Computed values

rVV10 run on AlGa3Se4F4 (P3m1, no. 156) finished: elastic stiffness coefficient c13 = 16.72 GPa, elastic stiffness coefficient c33 = 38.40 GPa, elastic stiffness coefficient c44 = 10.94 GPa, Poisson's ratio (Hill) = 0.277
DFT (PBEsol) run on RhNiHg2 (P4/mmm, no. 123) finished: elastic stiffness coefficient c13 = 151.2 GPa, elastic stiffness coefficient c33 = 189.3 GPa, elastic stiffness coefficient c44 = 95.10 GPa, Poisson's ratio (Hill) = 0.359, aggregate compressional wave velocity VP = 3.943 km/s, transverse wave speed cT in a polycrystalline solid = 1.847 km/s
DFT (PBEsol) run on PbSr3S4 (P4/mmm, no. 123) finished: elastic stiffness coefficient c13 = 18.51 GPa, elastic stiffness coefficient c33 = 126.8 GPa, elastic stiffness coefficient c44 = 21.67 GPa, Poisson's ratio (Hill) = 0.253, aggregate compressional wave velocity VP = 4.581 km/s, transverse wave speed cT in a polycrystalline solid = 2.635 km/s
HSE06 hybrid DFT run on NbVMo (P3m1) finished: elastic stiffness coefficient c13 = 171.1 GPa, elastic stiffness coefficient c33 = 256.2 GPa, elastic stiffness coefficient c44 = 81.14 GPa, Poisson's ratio (Hill) = 0.354, aggregate compressional wave velocity VP = 5.958 km/s, transverse wave speed cT in a polycrystalline solid = 2.830 km/s; vs measured: NbVMo (alloy, Im-3m): Poisson's ratio 0.375 (Hill average of constants from in-situ neutron diffraction)
DFT (PBEsol) run on ZrAgIn2 (P4/mmm, no. 123) finished: elastic stiffness coefficient c13 = 76.84 GPa, elastic stiffness coefficient c33 = 154.8 GPa, elastic stiffness coefficient c44 = 61.52 GPa, orientationally averaged unscreened plasma frequency = 4.463 eV, unscreened plasma energy in the basal plane = 4.216 eV, ħω_p,c = 4.920 eV
optB88-vdW run on Li2LaAlO4 (I-42m, no. 121) finished: elastic stiffness coefficient c13 = 78.43 GPa, elastic stiffness coefficient c33 = 139.0 GPa, elastic stiffness coefficient c44 = 50.39 GPa, Poisson's ratio (Hill) = 0.299, aggregate compressional wave velocity VP = 6.514 km/s, transverse wave speed cT in a polycrystalline solid = 3.488 km/s
DFT (PBEsol) run on Be2SnSiAs4 (I-4, no. 82) finished: elastic stiffness coefficient c13 = 49.32 GPa, elastic stiffness coefficient c33 = 120.5 GPa, elastic stiffness coefficient c44 = 59.65 GPa, Poisson's ratio (Hill) = 0.228, aggregate compressional wave velocity VP = 5.404 km/s, transverse wave speed cT in a polycrystalline solid = 3.206 km/s
HSE06 hybrid DFT run on Pd2InAl (P4/mmm, no. 123) finished: elastic stiffness coefficient c13 = 116.5 GPa, elastic stiffness coefficient c33 = 184.0 GPa, elastic stiffness coefficient c44 = 62.12 GPa, Poisson's ratio (Hill) = 0.346, aggregate compressional wave velocity VP = 4.705 km/s, transverse wave speed cT in a polycrystalline solid = 2.281 km/s
DFT (PBEsol) run on Al5AsSb4 (R3m, no. 160) finished: elastic stiffness coefficient c13 = 30.75 GPa, elastic stiffness coefficient c33 = 109.3 GPa, elastic stiffness coefficient c44 = 26.77 GPa, Poisson's ratio (Hill) = 0.272, Vickers hardness (empirical model) = 4.566 GPa, aggregate compressional wave velocity VP = 4.822 km/s
r2SCAN meta-GGA run on Mn2VAl3 (P4/mmm) finished: elastic stiffness coefficient c13 = 91.98 GPa, elastic stiffness coefficient c33 = 180.5 GPa, elastic stiffness coefficient c44 = 130.3 GPa, maximum local spin moment = 2.881 μB, Poisson's ratio (Hill) = 0.219, aggregate compressional wave velocity VP = 7.217 km/s
DFT (PBEsol) run on Mg3ZnSe4 (I-42m, no. 121) finished: elastic stiffness coefficient c13 = 44.63 GPa, elastic stiffness coefficient c33 = 64.42 GPa, elastic stiffness coefficient c44 = 24.87 GPa, Poisson's ratio (Hill) = 0.348, aggregate compressional wave velocity VP = 4.455 km/s, transverse wave speed cT in a polycrystalline solid = 2.148 km/s
DFT (PBEsol) run on Mg2Zn5Te7 (R3m, no. 160) finished: elastic stiffness coefficient c13 = 27.02 GPa, elastic stiffness coefficient c33 = 86.97 GPa, elastic stiffness coefficient c44 = 13.84 GPa, Poisson's ratio (Hill) = 0.321, aggregate compressional wave velocity VP = 3.686 km/s, transverse wave speed cT in a polycrystalline solid = 1.893 km/s
DFT (PBEsol) run on TaRh2Ga (I4/mmm, no. 139) finished: elastic stiffness coefficient c13 = 196.4 GPa, elastic stiffness coefficient c33 = 378.4 GPa, elastic stiffness coefficient c44 = 84.27 GPa, ħω_p,c = 4.558 eV, direction-averaged ρλ = 24.64 10⁻¹⁶ Ω m², ρ0 × λ (∥ c) = 13.49 10⁻¹⁶ Ω m²
r2SCAN meta-GGA run on AgZr2Al (P4/mmm, no. 123) finished: elastic stiffness coefficient c13 = 92.78 GPa, elastic stiffness coefficient c33 = 158.7 GPa, elastic stiffness coefficient c44 = 77.90 GPa, Poisson's ratio (Hill) = 0.322, aggregate compressional wave velocity VP = 4.982 km/s, transverse wave speed cT in a polycrystalline solid = 2.554 km/s
HSE06 hybrid DFT run on YRh2Sn (I4/mmm) finished: elastic stiffness coefficient c13 = 122.9 GPa, elastic stiffness coefficient c33 = 210.3 GPa, elastic stiffness coefficient c44 = 70.57 GPa, Poisson's ratio (Hill) = 0.314, aggregate compressional wave velocity VP = 4.957 km/s, transverse wave speed cT in a polycrystalline solid = 2.580 km/s
DFT (PBEsol) run on TiRh2Cu (P4/mmm) finished: elastic stiffness coefficient c13 = 194.1 GPa, elastic stiffness coefficient c33 = 293.8 GPa, elastic stiffness coefficient c44 = 128.8 GPa, orientationally averaged unscreened plasma frequency = 3.982 eV, unscreened plasma energy in the basal plane = 4.308 eV, ħω_p,c = 3.233 eV
DFT (PBEsol) run on Mg2CoPtCu4 (I4/mmm) (remark: not the ground state) finished: elastic stiffness coefficient c13 = 120.8 GPa, elastic stiffness coefficient c33 = 187.8 GPa, elastic stiffness coefficient c44 = 102.1 GPa, maximum local spin moment = 0.999 μB, Poisson's ratio (Hill) = 0.302, aggregate compressional wave velocity VP = 4.972 km/s
DFT (PBEsol) run on BiAlO2S (P4mm) finished: elastic stiffness coefficient c13 = 71.03 GPa, elastic stiffness coefficient c33 = 135.7 GPa, elastic stiffness coefficient c44 = 38.43 GPa, Poisson's ratio (Hill) = 0.297, aggregate compressional wave velocity VP = 5.367 km/s, transverse wave speed cT in a polycrystalline solid = 2.884 km/s
DFT-LDA run on Ba4SSe3 (P4/mmm, no. 123) finished: elastic stiffness coefficient c13 = 14.30 GPa, elastic stiffness coefficient c33 = 107.7 GPa, elastic stiffness coefficient c44 = 16.44 GPa, Poisson's ratio (Hill) = 0.264, aggregate compressional wave velocity VP = 3.954 km/s, transverse wave speed cT in a polycrystalline solid = 2.238 km/s
rVV10 run on HfPt2S4Se2 (P-3m1) finished: elastic stiffness coefficient c13 = 23.05 GPa, elastic stiffness coefficient c33 = 35.73 GPa, elastic stiffness coefficient c44 = 15.63 GPa, Poisson's ratio (Hill) = 0.249
rVV10 run on Hf3S5Se (R3, no. 146) finished: elastic stiffness coefficient c13 = 10.71 GPa, elastic stiffness coefficient c33 = 41.64 GPa, elastic stiffness coefficient c44 = 9.97 GPa, Poisson's ratio (Hill) = 0.235
HSE06 hybrid DFT run on D022 MoNi3 finished: elastic stiffness coefficient c13 = 196.2 GPa, elastic stiffness coefficient c33 = 366.8 GPa, elastic stiffness coefficient c44 = 144.1 GPa, Poisson's ratio (Hill) = 0.325, aggregate compressional wave velocity VP = 6.319 km/s, transverse wave speed cT in a polycrystalline solid = 3.220 km/s
DFT (PBEsol) run on LaLuS2 (R-3m, no. 166) finished: elastic stiffness coefficient c13 = 83.58 GPa, elastic stiffness coefficient c33 = 132.5 GPa, elastic stiffness coefficient c44 = 83.85 GPa, orientationally averaged unscreened plasma frequency = 5.482 eV, unscreened plasma energy in the basal plane = 5.475 eV, ħω_p,c = 5.497 eV
DFT (PBEsol) run on Sr2GeSiN4 (I-4, no. 82) finished: elastic stiffness coefficient c13 = 93.81 GPa, elastic stiffness coefficient c33 = 125.4 GPa, elastic stiffness coefficient c44 = 83.80 GPa, Poisson's ratio (Hill) = 0.278, aggregate compressional wave velocity VP = 6.497 km/s, transverse wave speed cT in a polycrystalline solid = 3.601 km/s
DFT (PBEsol) run on Co6SiGe2 (P-62m, no. 189) finished: elastic stiffness coefficient c13 = 136.0 GPa, elastic stiffness coefficient c33 = 250.0 GPa, elastic stiffness coefficient c44 = 96.86 GPa, maximum local spin moment = 0.925 μB, Poisson's ratio (Hill) = 0.324, aggregate compressional wave velocity VP = 5.964 km/s
DFT (PBEsol) run on TiRuNiAl (P4mm) finished: elastic stiffness coefficient c13 = 125.0 GPa, elastic stiffness coefficient c33 = 345.6 GPa, elastic stiffness coefficient c44 = 89.63 GPa, Poisson's ratio (Hill) = 0.291, aggregate compressional wave velocity VP = 6.652 km/s, transverse wave speed cT in a polycrystalline solid = 3.613 km/s
r2SCAN+rVV10 run on Hf2TiS3Se3 (P3m1, no. 156) finished: elastic stiffness coefficient c13 = 9.06 GPa, elastic stiffness coefficient c33 = 37.60 GPa, elastic stiffness coefficient c44 = 11.27 GPa, Poisson's ratio (Hill) = 0.216
HISS run on VRuNi2 (P4/mmm, no. 123) finished: elastic stiffness coefficient c13 = 190.0 GPa, elastic stiffness coefficient c33 = 433.7 GPa, elastic stiffness coefficient c44 = 151.4 GPa, Poisson's ratio (Hill) = 0.306, aggregate compressional wave velocity VP = 6.727 km/s, transverse wave speed cT in a polycrystalline solid = 3.555 km/s
r2SCAN meta-GGA run on WRh (P4/mmm) finished: elastic stiffness coefficient c13 = 208.1 GPa, elastic stiffness coefficient c33 = 529.8 GPa, elastic stiffness coefficient c44 = 199.2 GPa, Poisson's ratio (Hill) = 0.279, aggregate compressional wave velocity VP = 5.750 km/s, transverse wave speed cT in a polycrystalline solid = 3.183 km/s
DFT (PBEsol) run on AlGeO3 (P-31m, no. 162) finished: elastic stiffness coefficient c13 = 66.10 GPa, elastic stiffness coefficient c33 = 197.2 GPa, elastic stiffness coefficient c44 = 43.72 GPa, Poisson's ratio (Hill) = 0.278, aggregate compressional wave velocity VP = 7.423 km/s, transverse wave speed cT in a polycrystalline solid = 4.120 km/s
DFT (PBEsol) run on YHfZn2 (P4/mmm, no. 123) finished: elastic stiffness coefficient c13 = 76.49 GPa, elastic stiffness coefficient c33 = 128.1 GPa, elastic stiffness coefficient c44 = 62.76 GPa, orientationally averaged unscreened plasma frequency = 3.073 eV, unscreened plasma energy in the basal plane = 3.434 eV, ħω_p,c = 2.178 eV
DFT (PBEsol) run on Ga7P5As2 (R3m, no. 160) finished: elastic stiffness coefficient c13 = 37.66 GPa, elastic stiffness coefficient c33 = 165.4 GPa, elastic stiffness coefficient c44 = 44.28 GPa, Poisson's ratio (Hill) = 0.242, Vickers hardness (empirical model) = 7.553 GPa, aggregate compressional wave velocity VP = 5.700 km/s